First-principles data

1. As2 Au3 K3 (No. 166): r2SCAN+rVV10 calculated band-gap energy 1.07 eV
2. GaS (C2/m): hybrid DFT (HSE06) calculated band-gap energy 2.70 eV; vs expt.: GaS (phase not stated): band gap = 2.5 eV (indirect, bulk)
3. Hf1 O2 (No. 60): DFT (r2SCAN) calculated band-gap energy 5.30 eV; vs expt.: Hf1 O2 (phase not stated): band gap = 5.55 eV
4. Ag1 K2 Sb1 (No. 160): hybrid DFT (HSE06) calculated band-gap energy 0.57 eV
5. Fe1 O4 Rh1 Sr2 (No. 139): hybrid DFT (HSE06) calculated band-gap energy 0.00 eV
6. Hg2 O1 (No. 2): rVV10 calculated band-gap energy 0.28 eV
7. In6S7 (P21/m): G0W0 with spin-orbit coupling calculated band-gap energy 1.07 eV; vs expt.: band gap = 0.75 eV (intrinsic dark conductivity)
8. K2 Te3 (No. 71): hybrid DFT (HSE06) calculated band-gap energy 1.28 eV
9. Cs2 Se2 Te1 (No. 59): r2SCAN+rVV10 calculated band-gap energy 1.25 eV
10. B1 H1 O2 (No. 1): hybrid DFT (HSE06) calculated band-gap energy 8.49 eV
11. hcp Al (P63/mmc): DFT (r2SCAN) calculated band-gap energy 0.00 eV; vs expt.: Al (phase not stated): band gap = 0 eV (a metal, no gap)
12. La2WO6 (Ccce): hybrid DFT (HSE06) calculated band-gap energy 4.58 eV